Computed values

Crystal  Space group  Method  Remark  Electron effective mass m* [m_e]  measured
γ-InSe  R3m  PBE  doubtful: the gap is so narrow that the bands may be inverted  0.06  electron mass 0.141 m_e (in the basal plane)